First-principles data

DFT (PBEsol) gives tetragonal gamma-LiAlO<sub>2</sub> a volume of 10.5 Å³/atom. Experimentally, it has a volume of 10.43 Å³/atom (345 K, diffraction).
DFT (LDA) gives hexagonal BP [P-6m2] a volume of 15.5 Å³/atom. Experimentally, BP (F-43m) has a volume of 11.68 Å³/atom (diffraction).
hybrid DFT (HSE06) gives the (001) surface of Li4NF [I41/a] (7.4 Å film) an ionization energy of 2.96 eV.
DFT (PBE) gives orthorhombic Ta<sub>5</sub>B<sub>6</sub> [Cmmm] a density of states within about 0.4 eV of the Fermi level of 0.256 states/eV per atom.
DFT (PBEsol) gives cubic TiCo(110) [Pm-3m] (4.1 Å thick film) (remark: doubtful) a net moment of 0.00 μB/atom.
HSE06@PBE predicts that the (100) surface of Ga2PAs [Pmn21] (4.0 Å film) has an ionization energy of 6.09 eV.
DFT (PBEsol) gives the point defect B<sub>C</sub> in rhombohedral Si<sub>2</sub>CGe [R3m] (1 out of 7) a density of states within about 0.4 eV of the Fermi level of 0.175 states/eV per atom.
revPBE predicts that orthorhombic Ir<sub>3</sub>Pt [Pmmn] has a density of states within about 0.4 eV of the Fermi level of 1.073 states/eV per atom.
PBE+D3 gives the point defect I<sub>S</sub> (6-fold site) in a sheet of Sb<sub>2</sub>S<sub>3</sub> (-0.5% in-plane biaxial strain, 16.7% I doping) (remark: doubtful) a net spin moment of the cell of 0.214 μB and a largest spin moment on one atom of 0.101 μB.
HSE06@PBE predicts that orthorhombic GaAl<sub>4</sub>P<sub>5</sub>(100) [Imm2] (3.9 Å thick film) has a calculated smallest direct gap of 3.088 eV.
DFT (PBE) predicts that tetragonal Zr<sub>2</sub>SnSiO<sub>8</sub> [I-4m2] has a mean electron mass of 0.71 m_e.
SevenNet-0 (machine-learned potential) gives MnP-type WP [Pnma] an energy of formation of -0.48 eV/atom.